Calculated properties

| formula | space group | case | method | remark | magnetic moment per atom [μB/atom] | experiment |
|---|---|---|---|---|---|---|
| cerium nickel germanide CeNi2Ge2 | I4/mmm | (100) surface, t_film = 8.2 Å | PBEsol | - | 0.1 | - |
| B2 HfCo | Pm-3m | (110) surface, 8.9 Å film | PW91 | doubtful | 0.1 | - |
| CoPt intermetallic | C2/m | - | PBEsol | - | 1.1 | CoPt (P4/mmm): saturation moment per atom 1.2 μB (magnetization) |
| titanium vanadium oxide TiVO4 | Pc | - | HSE06 | - | 0.2 | - |
| VAsBr | P3m1 | - | LDA | - | 0.0 | - |
| C14 ZrMn2 | P63/mmc | - | LDA | - | 0.0 | - |
| manganese disulphide (MnS2) | Pa-3 | (001) surface, t_film = 11.0 Å | LDA | - | 0.7 | - |
| lacunar spinel GaMo4S8(001) surface | F-43m | t_film = 9.7 Å | AM05 | - | 0.0 | - |
| L11 NiCu | R-3m | (10-10) surface, 5.7 Å film | PBEsol | doubtful | 0.1 | - |
| Fe3Ni2 intermetallic | - | (110)-oriented slab, approx. thickness: 8 Å, orientation: {321} (parent cubic basis), substitution: Mn for outermost Fe | LDA | - | 1.9 | - |
| MnP2GeSe6 | C2 | free-standing 2D crystal, 2L | rev-vdW-DF2 | - | 0.5 | - |
| rock-salt manganous oxide(110) surface | Fm-3m | t_film = 9.4 Å | PW91 | not the ground state | 2.4 | - |
| cobalt monoaluminide (CoAl) | R-3m | (10-10) surface, t_film = 5.4 Å | PBEsol | - | 0.4 | - |
| VFe intermetallic | Pm-3m | (110) surface, t_film = 8.0 Å | PBEsol | - | 0.1 | - |
| hafnium vanadium sulfide HfVS4 | P2/m | free-standing 2D crystal, 1L | LDA | - | 0.1 | - |
| iron chromium silicide FeCrSi2 | P21 | (001) surface, t_film = 9.0 Å | PBEsol | - | 0.5 | - |
| gadolinium yttrium nitride GdYN2 | P4/mmm | (110) surface, t_film = 9.8 Å | PBEsol | - | 1.7 | - |
| half-Heusler NiMnAs(110) surface | - | t_film = 10.0 Å | PBEsol | - | 1.3 | - |
| MnNiAl2 intermetallic | P4/mmm | (110) surface, t_film = 5.9 Å | PBE | - | 0.6 | - |
| CdCl2-type cobaltous chloride | - | free-standing 2D crystal, 1L | WC | - | 1.0 | - |
| MnFePdSi | - | (110) film, about 8 Å thick, with Cr for the outermost Fe | PBEsol | - | 1.5 | - |
| HfTi3 intermetallic | - | (0001)-oriented slab, ≈9 Å thick, Hf → Al substitution at the outermost Hf sites | PBEsol | - | 0.2 | - |
| nickel (Ni) | - | (110) surface, t_film = 18.4 Å | PBEsol | - | 0.6 | - |
| K2NiF4-type RuBa2O4 | - | - | PBE | - | 0.2 | - |
| magnesium zinc vanadium fluoride MgZnV2F10 | C2 | - | LDA | - | 0.3 | - |
| B20 manganese silicide(001) surface | - | t_film = 9.1 Å | PBE | - | 0.8 | - |
| Fe | - | (001) film, about 9 Å thick, with Cu for the outermost Fe | LDA (VWN) | - | 1.5 | - |
| L10 FeNi | P4/mmm | (110) surface, 7.0 Å film | PBE | - | 1.7 | - |
| MnTiCaSrO6 | Pmmm | - | PBEsol | - | 0.3 | - |
| Fe5Co4Ni intermetallic | P4/mmm | (110) surface, t_film = 5.9 Å | r²SCAN | - | 2.3 | - |
| CoPd intermetallic | R-3m | - | optB86b-vdW | - | 1.1 | CoPd (Fm-3m): saturation moment per atom 1.16 μB (extrapolated to 0 K and infinite field, magnetic induction) |
| Ni2Cu3 intermetallic | Immm | (001) surface, t_film = 19.0 Å | PBEsol | doubtful | 0.1 | - |